TPSS gives hexagonal N8Si3Zr3 in P-6, #174 (+1.6% biaxial strain parallel to (0001)) a calculated minimum vertical band gap of 2.144 eV. HSE06@PBE gives a nanosheet of arsenic triselenide (at the lattice parameters of As2S3) a calculated minimum vertical band gap of 2.165 eV. PBE0@PBE predicts that rhombohedral Ga2InN3 in R3, #146 (ε_biax = +2.4% in the (0001) plane, all other strains zero) has a calculated minimum vertical band gap of 2.141 eV. PBE0 gives hexagonal B6N5P in P-6m2, #187 (external pressure of 4 GPa) a calculated minimum vertical band gap of 0.874 eV. hybrid DFT (HSE06) predicts that tetragonal As3GaIn2 in I-4m2, #119 (ε_biax = -2.4% in the (001) plane, all other strains zero) has a calculated minimum vertical band gap of 0.615 eV. hybrid DFT (HSE06) predicts that tetragonal BrClH2Sr2 in P4mm, #99 (shear strain of +4.5% between the [110] and [001] directions) has a calculated minimum vertical band gap of 4.963 eV. DFT (r2SCAN) predicts that H4NF in P63mc has a calculated minimum vertical band gap of 6.863 eV. HSE06@PBE gives monoclinic ordered Ge0.25Si0.75O2 in C2, #5 (external pressure of 16 GPa) a calculated minimum vertical band gap of 6.728 eV. HSE06@PBE predicts that rhombohedral hafnium silicate in R-3m, #166 (+0.75% biaxial strain parallel to (0001)) has a calculated minimum vertical band gap of 6.341 eV. HSE06@PBE gives Tl4Cl3Br in Pmmm a calculated minimum vertical band gap of 2.066 eV. HSE06@PBE gives trigonal C4HfSi3 in P3m1, #156 (external pressure of 15 GPa) a calculated minimum vertical band gap of 2.084 eV. vdW-DF-cx gives hexagonal SSeW in P-6m2, #187 (at the lattice parameters of ReSSe) a calculated minimum vertical band gap of 1.259 eV. In the lab, SSeW (alloy, P63/mmc) shows an optical gap of 1.77 eV (1 layer, micro-photoluminescence peak). DFT (r2SCAN) predicts that KBaTiNbO6 in F-43m has a calculated minimum vertical band gap of 2.029 eV. rev-vdW-DF2 predicts that SrMgTi2O6 in I4mm has a calculated minimum vertical band gap of 2.505 eV. DFT-LDA gives hexagonal aluminum nitride in P63/mmc, #194 a calculated minimum vertical band gap of 2.602 eV. When AlN (F-43m) is measured, the smallest direct gap is 5.93 eV (film, spectroscopic ellipsometry). DFT (PBE) gives tetragonal lithium zinc niobate in P4322, #95 (at the lattice parameters of LiMnNbO4) a calculated minimum vertical band gap of 4.040 eV.